Task: estimate the rev-vdW-DF2 result for TiAgCo<sub>4</sub> intermetallic (F-43m) (remark: doubtful: it includes the strain energy of another functional's geometry).
Answer: energy of formation -0.06 eV per atom

Q: What does r2SCAN give for AuLi<sub>2</sub>Zn intermetallic (F-43m)?
A: The density of states within about 0.2 eV of the Fermi level is 0.312 states/eV per atom, the mean Fermi velocity is 9.715 10⁵ m/s, the Drude plasma energy (mean over directions) is 7.624 eV and the resistivity times mean free path, ρλ (mean over directions) is 8.928 10⁻¹⁶ Ω m².

Task: estimate the OFR2 result for Sr<sub>2</sub>CaMg<sub>3</sub> intermetallic (P4/mmm).
Answer: density of states within about 0.2 eV of the Fermi level 0.901 states/eV per atom

Q: What does PBEsol give for YNiSi (yttrium nickel silicide) (P4/nmm)?
A: The elastic constant C33 is 155.4 GPa, the elastic constant C44 is 55.50 GPa, the Poisson's ratio (Hill average) is 0.273, the longitudinal speed of sound in a polycrystal is 5.656 km/s, the transverse speed of sound in a polycrystal is 3.159 km/s and the elastic Debye temperature is 405.3 K.

Q: What does HSE06 give for CaFeOSe (P21) (remark: doubtful: differences from other cells or methods may come from unequal k-meshes, smearings or other settings)?
A: The largest spin moment on one atom is 3.322 μB.
Measurements on CaFeOSe (Cmc21) find an ordered moment of 3.52 μB (for Fe, 5 K, powder neutron diffraction).

Task: estimate the LDA result for MgHg3Zn2S2Se4 (P1).
Answer: calculated band gap 0.28 eV

Task: estimate the PET-OMat-S (machine-learned potential) result for EuLaZnIn intermetallic (Imm2).
Answer: highest zone-centre vibration of the computed cell 112.5 cm⁻¹

Q: What does MACE-MPA-0 (machine-learned potential) give for Pd<sub>2</sub>AgZn intermetallic (Fm-3m)?
A: The energy of formation is -0.29 eV per atom.

Task: estimate the r2SCAN result for Al2PAs (P3m1) (+1.5% uniaxial strain along [0001]).
Answer: mean transverse strain -0.270 %

Task: estimate the PET-MAD-S 1.6 (machine-learned potential) result for BaSrIn2 (P4/mmm).
Answer: volume 35.9 Å³ per atom

Task: estimate the HSE06 result for V<sub>6</sub>WSi (vanadium tungsten silicide) (Pm-3).
Answer: Poisson's ratio (Hill average) 0.325, longitudinal speed of sound in a polycrystal 6.459 km/s, transverse speed of sound in a polycrystal 3.290 km/s and elastic Debye temperature 463.2 K

Task: estimate the HSE06 result for wurtzite BP (+1.5% biaxial strain in the (10-10) plane).
Answer: calculated smallest direct gap 3.553 eV
Experiment gives BP (F-43m) a smallest direct gap of 4.25 eV (film, photo- and electroreflectance).